When Sr2CuAuO4 (C2/m, monoclinic) is calculated with HSE, the cell volume per atom is 15 Å3/atom.
When CuAlSiTe4 (I-4, tetragonal) (under biaxial strain of -2% in the (001) plane) is calculated with r²SCAN, the cell volume per atom is 29 Å3/atom.
We ran GGA-PBEsol on LaWO4 (C2/c) (-1% biaxial strain in the (010) plane) and found that its cell volume per atom is 13 Å3/atom.
We ran GGA-PBEsol on Ag3InAl2Se6 (I-4, tetragonal) (at 6 gigapascals) and found that its cell volume per atom is 23 Å3/atom.
When Hf2S3Te (C2/m) (-1% uniaxial strain along [010]) is calculated with rev-vdW-DF2, the cell volume per atom is 24 Å3/atom.
We ran GGA-PBEsol on TiMoWO9 (P4mm) and found that its cell volume per atom is 14 Å3/atom.
We ran rMS-RPBEl on Au3Ge (I4/mmm, tetragonal) and found that its cell volume per atom is 17 Å3/atom.
When ZrPo (P63/mmc, hexagonal) (uniaxial strain ∥ [1-100]: +1.5%) is calculated with PET-MAD-S 1.6 (machine-learned potential), the cell volume per atom is 26 Å3/atom. Measurements on unstrained ZrPo (P63/mmc) find a volume of 24.30 Å³/atom (diffraction).